At the PBE level, tetragonal MnFePt6 (P4/mmm) (+1% biaxial strain in the (001) plane) shows a cell length a of 3.955 Å, a c-axis lattice parameter of 7.757 Å, a ρ of 17.54 g cm⁻³, an average nearest-neighbour interatomic distance of 2.761 Å, a shortest center-to-vertex distance in the Pt coordination polyhedron of 2.753 Å and a longest Pt bond length in the first coordination shell of 2.796 Å.
According to rev-vdW-DF2, orthorhombic AlBNSb (Pmm2) has a cell length a of 2.856 Å, a lattice constant b of 5.544 Å, a c-axis lattice parameter of 8.268 Å, a ρ of 4.403 g cm⁻³ and an average nearest-neighbour interatomic distance of 1.775 Å.
At the PBE level, tetragonal Ru2IrCuAl2 (P4/mmm) shows a cell length a of 2.988 Å, a c-axis lattice parameter of 9.024 Å, a ρ of 10.55 g cm⁻³ and an average nearest-neighbour interatomic distance of 2.587 Å.
According to PBEsol, monoclinic ordered Al0.5Ga0.5P0.75As0.25 (Pm) (at 1 GPa) has a cell length a of 6.370 Å, a lattice constant b of 3.870 Å, a c-axis lattice parameter of 6.697 Å, a ρ of 3.634 g cm⁻³, an average nearest-neighbour interatomic distance of 2.362 Å and a shortest center-to-vertex distance in the Ga coordination polyhedron of 2.355 Å.
At the PBEsol level, cubic TaCoW2 (F-43m) (remark: not the ground state) shows a cell length a of 6.208 Å, a ρ of 16.87 g cm⁻³, an average nearest-neighbour interatomic distance of 2.688 Å, a shortest center-to-vertex distance in the W coordination polyhedron of 2.688 Å and a longest W bond length in the first coordination shell of 2.688 Å.
According to r2SCAN+D3(BJ), trigonal Bi2Sb4Te9 (P-3m1) (-4.5% biaxial strain in the (0001) plane) has a cell length a of 4.121 Å, a c-axis lattice parameter of 32.65 Å, a ρ of 7.102 g cm⁻³, an average nearest-neighbour interatomic distance of 3.013 Å, a shortest center-to-vertex distance in the Te coordination polyhedron of 2.960 Å and a longest Te bond length in the first coordination shell of 3.209 Å.
At the PBE+D3(BJ) level, orthorhombic NbW2MoS8 (Imm2) (-1.5% uniaxial strain along [001]) shows a cell length a of 3.203 Å, a lattice constant b of 23.95 Å, a c-axis lattice parameter of 5.446 Å, a ρ of 6.465 g cm⁻³, an average nearest-neighbour interatomic distance of 2.403 Å and a shortest center-to-vertex distance in the W coordination polyhedron of 2.402 Å.
At the PBEsol level, orthorhombic ZrCrNbN3 (Imm2) (at 16 GPa) shows a cell length a of 3.028 Å, a lattice constant b of 4.321 Å, a c-axis lattice parameter of 9.005 Å, a ρ of 7.840 g cm⁻³, an average nearest-neighbour interatomic distance of 2.084 Å and an average distance from the Zr site to its 6 nearest neighbors of 2.182 Å.
In the lab, TiO2 (C2/m) shows a = 12.179, b = 3.741, c = 6.525 Å (powder, diffraction, on the paper's own axes). In the lab, unstrained TiO2 (TiO2(B), monoclinic, C2/m) shows a density of 3.73 g/cm³. According to PBEsol, bronze-phase titanium(IV) oxide (-1.5% biaxial strain in the (001) plane) has a cell length a of 11.99 Å, a lattice constant b of 3.678 Å, a c-axis lattice parameter of 6.610 Å, a ρ of 3.798 g cm⁻³, an average nearest-neighbour interatomic distance of 1.840 Å and a shortest center-to-vertex distance in the Ti coordination polyhedron of 1.767 Å.
According to PBEsol, tetragonal TiNbO4 (I-4m2) (+1.5% uniaxial strain along [001]) has a cell length a of 3.886 Å, a c-axis lattice parameter of 9.716 Å, a ρ of 4.636 g cm⁻³, an average nearest-neighbour interatomic distance of 1.985 Å, a shortest center-to-vertex distance in the Nb coordination polyhedron of 1.985 Å and a longest Nb bond length in the first coordination shell of 2.018 Å.
In experiments on CuO (tenorite, C2/c) at ambient pressure, the density is 6.5 g/cm³. According to PBEsol, rock salt copper monoxide (at 8 GPa) has a cell length a of 4.126 Å, a ρ of 7.523 g cm⁻³, an average nearest-neighbour interatomic distance of 2.063 Å, a shortest center-to-vertex distance in the O coordination polyhedron of 2.063 Å, a longest O bond length in the first coordination shell of 2.063 Å and a relative volume variation of -3.516 %.
According to PBE+U, orthorhombic GdAlPb (Cmcm) has a cell length a of 4.827 Å, a lattice constant b of 8.556 Å and a c-axis lattice parameter of 15.02 Å.